Within PBE0, chalcopyrite ZnSnP2 (space group I-42d) (+3% biaxial strain in the (110) plane) is found to have a calculated energy band gap of 1.82 eV. When unstrained ZnSnP2 (I-42d) is measured, the band gap is 1.66 eV.

Sc$_3$PTe$_2$ (space group C2/c, #15) was studied in r2SCAN, where its mean atomic volume equals 23.3 Å3/atom.

CsCl-type magnesia (at a pressure of 16 GPa) was studied in r2SCAN, where its CBM effective mass equals 0.34 m0.

Within PET-OMAD-S (machine-learned potential), Al$_2$Ga$_5$As$_4$P$_3$ (space group R3m, #160) is found to have an E$_{form}$ of -0.38 eV/atom.

Within rMS-RPBEl, TiAl2 (space group I41/amd) (-1.5% biaxial strain in the (001) plane) is found to have a density of electronic states g(E) within roughly 0.4 eV on either side of the Fermi level of 0.434 states/eV per atom.

Within PET-OMat-S (machine-learned potential), Pd$_6$FeHf (space group P4/mmm, #123) (remark: not the ground state) is found to have an elastic constant C$_{44}$ of 100.3 GPa, a VRH Poisson's ratio of 0.306, a polycrystalline longitudinal elastic wave velocity v$_l$ of 4.760 km/s, a shear sound speed (polycrystalline) of 2.519 km/s and a Debye temperature from elastic wave velocities of 336.8 K.

Within optPBE-vdW, Zr$_3$S$_3$Se$_2$Te (space group P3m1, #156) (remark: doubtful: the gap is so narrow that the bands may be crossed or inverted) is found to have a calculated minimum direct band gap of 0.403 eV.

Ag1 Ba1 Bi1 S3 (space group P2₁/m, monoclinic) was studied in r2SCAN, where its E$_{form}$ equals -1.05 eV/atom.

CdRb$_2$SiTe$_4$ (space group I$\bar{4}$2m, #121) was studied in HSE06, where its mean atomic volume equals 36.4 Å3/atom.

InNiCoSb (space group Pmma, #51) was studied in r2SCAN, where its net spin moment equals 0.25 μB per atom.

Within r2SCAN, BiIn$_3$Ag$_{12}$ (space group Im$\bar{3}$m, #229) (uniaxial strain ε = -3.6% along [001]) is found to have a mean atomic volume of 18.9 Å3/atom.

Ni$_5$Pt$_2$Fe$_2$Mn (space group P4mm, #99) (uniaxial strain ε = -3.6% along [001]) was studied in PBEsol, where its density of electronic states g(E) within roughly 0.2 eV on either side of the Fermi level equals 1.311 states/eV per atom, its spin polarization near E$_F$ equals -39.90 %, its maximum local spin moment equals 3.300 μB, its E$_{strained}$ − E$_{unstrained}$ equals 4.953 meV atom⁻¹ and its longitudinal stress in uniaxial tension (+) or compression (−) equals -3.029 GPa.

Pd2Ni3GeSi3 (space group Amm2) was studied in r2SCAN (remark: doubtful), where its density of electronic states g(E) within roughly 0.2 eV on either side of the Fermi level equals 0.321 states/eV per atom.

Within PBEsol, SnMg$_2$SiN$_4$ (space group I$\bar{4}$, #82) (uniaxial strain ε = +1% along [001]) is found to have a lowest zone-centre optic mode frequency (negative when imaginary) of 223.7 1/cm, an average ε$_∞$ of 5.231, an orientationally averaged refractive index in the long-wavelength limit of 2.287 and a double refraction (n$_e$ − n$_o$) of 0.092.

Within GW (G₀W₀@HSE06), ilmenite-type LN (space group R$\bar{3}$, #148) (uniaxial strain ε = +1.5% along [1$\bar{1}$00]) is found to have a calculated minimum direct band gap of 6.355 eV. Experiment gives unstrained LiNbO3 (R3c) a smallest direct gap of 4.3 eV (single crystal, 298 K, direct transition).

Within PBEsol, Sn5C4O (space group Immm) (remark: without LO-TO splitting) is found to have an ω$_{max}$(Γ) of 496 1/cm.

Al$_3$Pd$_4$Hf (space group R$\bar{3}$m, #166) (-1% isotropic strain within the (0001) plane) was studied in PET-OMAD-S (machine-learned potential), where its mean atomic volume equals 15.0 Å3/atom.

Within PBEsol, H-phase AlTi$_2$N (uniaxial strain ε = +0.8% along [0001]) is found to have a mean atomic volume of 12.9 Å3/atom.

Within HSE03, Cu$_2$CsBr$_3$ (space group Cmcm, #63) is found to have a calculated energy band gap of 3.20 eV. Measurements on it find an optical gap of 3.89 eV (powder, photoluminescence excitation peak at room temperature).

Within PET-OMat-S (machine-learned potential), Pd$_3$Ni$_4$Co (space group Cmmm, #65) is found to have a Hill-averaged shear modulus G$_H$ of 74.95 GPa, a VRH Young's modulus of 197.0 GPa, a VRH Poisson's ratio of 0.314, a polycrystalline longitudinal elastic wave velocity v$_l$ of 5.237 km/s, a shear sound speed (polycrystalline) of 2.725 km/s and a Debye temperature from elastic wave velocities of 390.1 K.

Zr$_3$HfO$_8$ (space group C2/m, #12) (keeping the HfTi$_3$O$_8$ lattice) was studied in r2SCAN (remark: doubtful: a control may not isolate what it is meant to, or may not be quite as described), where its CBM effective mass equals 0.68 m0.

A sheet of GeInGaTe4 (on the lattice of GeBiGaTe4) was studied in r2SCAN, where its density of electronic states g(E) within roughly 0.2 eV on either side of the Fermi level equals 0.268 states/eV per atom.

CsCl-type scandium monoantimonide was studied in HSE06, where its density of electronic states g(E) within roughly 0.2 eV on either side of the Fermi level equals 0.551 states/eV per atom and its average band velocity magnitude at E$_F$ equals 4.456 10⁵ m/s.

Within HSE06, SrNi2In2 (space group C2/m) is found to have an E$_{form}$ of -0.27 eV/atom.